Calculated properties

[HSE06] Cs3FeBr5 (I4/mcm), bismuth-for-iron substitution, 1 in 4 (remark: doubtful): theoretical maximum gap around the Fermi energy = 1.730 eV
[r2SCAN-L] Na2CdSnCl6 (R3), iodine-for-chlorine substitution (site 1 of 2), 1 in 24: theoretical maximum gap around the Fermi energy = 2.913 eV, theoretical ε(lowest unoccupied) − ε(highest occupied) = 2.913 eV
[PBEsol0] calcium nitride hydride (Fd-3m), neutral nitrogen-site vacancy, 32-atom cell: theoretical maximum gap around the Fermi energy = 1.131 eV, theoretical ε(lowest unoccupied) − ε(highest occupied) = 0.000 eV
[DD-r2SCANH] In3GaAl2P6 (Pm), neutral gallium-on-aluminum antisite (site 1 of 2), 24-atom cell: theoretical maximum gap around the Fermi energy = 2.289 eV, theoretical ε(lowest unoccupied) − ε(highest occupied) = 2.289 eV
[BEEF-vdW] tetragonal SrHfO3 (I4/mcm), Zr substituting for Hf, 1 in 8: theoretical maximum gap around the Fermi energy = 4.162 eV, theoretical ε(lowest unoccupied) − ε(highest occupied) = 4.162 eV; vs measured: undoped SrHfO3 (cubic perovskite, Pm-3m): band gap = 6.1 eV
[r2SCAN+D3(BJ)-ATM] GaAl5Sb6 (R3), tin-for-gallium substitution, 1 in 4: theoretical maximum gap around the Fermi energy = 0.910 eV, theoretical ε(lowest unoccupied) − ε(highest occupied) = 0.000 eV
[r2SCAN] ZnGa2SnN4 (I-4): theoretical maximum gap around the Fermi energy = 1.125 eV, theoretical ε(lowest unoccupied) − ε(highest occupied) = 1.125 eV
[HSE06] Mg2Zn4S3Se3 (Pm), bromine-for-selenium substitution (site 3 of 3), 1 in 6: theoretical maximum gap around the Fermi energy = 2.813 eV, theoretical ε(lowest unoccupied) − ε(highest occupied) = 0.000 eV
[mBJ] scheelite-type yttrium orthovanadate: theoretical maximum gap around the Fermi energy = 3.654 eV, theoretical ε(lowest unoccupied) − ε(highest occupied) = 3.654 eV; vs measured: YVO4 (I41/amd): optical gap = 4.0 eV (approximate absorption edge)
[PBEsol] hexagonal lithium peroxide (P6_3/mmc), germanium-for-lithium substitution (site 2 of 2), 1 in 16: theoretical maximum gap around the Fermi energy = 2.258 eV, theoretical ε(lowest unoccupied) − ε(highest occupied) = 0.000 eV; vs measured: undoped LiO (P63/mmc): optical gap = 3.0 eV (powder, 295 K, UV/Vis diffuse reflectance)
[HSE06] perovskite RbUO3, sodium-for-rubidium substitution, 1 in 8 (remark: doubtful): theoretical maximum gap around the Fermi energy = 3.404 eV
[vdW-DF2] Nb3Sb2Te5 (I-43m): theoretical maximum gap around the Fermi energy = 0.790 eV, theoretical ε(lowest unoccupied) − ε(highest occupied) = 0.790 eV
[HSE06] Ba2LaTaO6 (R-3), Y substituting for Ba, 1 in 8: theoretical maximum gap around the Fermi energy = 5.063 eV, theoretical ε(lowest unoccupied) − ε(highest occupied) = 0.000 eV
[LDA] La2OSeF2 (R-3m), iodine-for-selenium substitution, 1 in 6: theoretical maximum gap around the Fermi energy = 2.340 eV, theoretical ε(lowest unoccupied) − ε(highest occupied) = 0.000 eV
[HSE12] scheelite scandium vanadate: theoretical maximum gap around the Fermi energy = 4.676 eV, theoretical ε(lowest unoccupied) − ε(highest occupied) = 4.676 eV; vs measured: ScVO4 (I41/amd): optical gap = 3.49 eV (77 K, lowest band of the luminescence excitation spectrum)
[r2SCAN] K2Cu3Ge5O14 (P-1), lead-for-germanium substitution (site 3 of 3), 1 in 5: theoretical maximum gap around the Fermi energy = 1.085 eV, theoretical ε(lowest unoccupied) − ε(highest occupied) = 1.057 eV
[MN15] MgCd2ZnO4 (Cm), neutral Zn vacancy (site 1 of 2), 32-atom cell (remark: doubtful): theoretical maximum gap around the Fermi energy = 2.256 eV
[DD-RSH-CAM] LN-type zinc metatitanate: theoretical maximum gap around the Fermi energy = 5.849 eV, theoretical ε(lowest unoccupied) − ε(highest occupied) = 5.849 eV; vs measured: ZnTiO3 (R-3): band gap = 3.1 eV
[r2SCAN+SOC] ilmenite-type magnesium metagermanate (R-3): theoretical maximum gap around the Fermi energy = 4.886 eV, theoretical ε(lowest unoccupied) − ε(highest occupied) = 4.886 eV; vs measured: MgGeO3 (Pbca): optical gap = 5.68 eV (polycrystal, 295 K, diffuse reflectance)
[HSE06] In4AlAsSb4 (Imm2), phosphorus-for-antimony substitution (site 2 of 4), 1 in 12: theoretical maximum gap around the Fermi energy = 0.565 eV, theoretical ε(lowest unoccupied) − ε(highest occupied) = 0.565 eV
[TM] Li2TaO3 (C2/m), neutral oxygen-site vacancy (site 1 of 2), 36-atom cell: theoretical maximum gap around the Fermi energy = 2.222 eV, theoretical ε(lowest unoccupied) − ε(highest occupied) = 0.416 eV
[HSE06] MgCdZn2Se4 (Pmm2): theoretical maximum gap around the Fermi energy = 2.266 eV, theoretical ε(lowest unoccupied) − ε(highest occupied) = 2.266 eV
[evGW@r2SCAN] BaPbOsO6 (P312), neutral Ba interstitial, 27-atom cell (remark: doubtful): theoretical maximum gap around the Fermi energy = 1.330 eV, theoretical ε(lowest unoccupied) − ε(highest occupied) = 1.330 eV
[HSE06] Sc3GaO6 (Cmc2_1): theoretical maximum gap around the Fermi energy = 5.842 eV, theoretical ε(lowest unoccupied) − ε(highest occupied) = 5.842 eV